crystal	symmetry	theory	result	experiment
BaSe3	P4/mbm	HSE06	calculated Eg^dir 1.735 eV	BaSe3 (P-421m): smallest direct gap 1.7 eV (powder, optical absorption edge)
Al2GaNiAu2Ti3	Amm2	HSE12s	V/N 15.4 Å³ per atom	-
InRu3Ti2	P4/mmm	HISS+SOC	calculated band gap 0.00 eV	-
Al5As4Sb	R3m	SevenNet-0 (machine-learned potential)	lowest optical-branch frequency at the BZ center (negative for an imaginary mode) 41.04 1/cm	-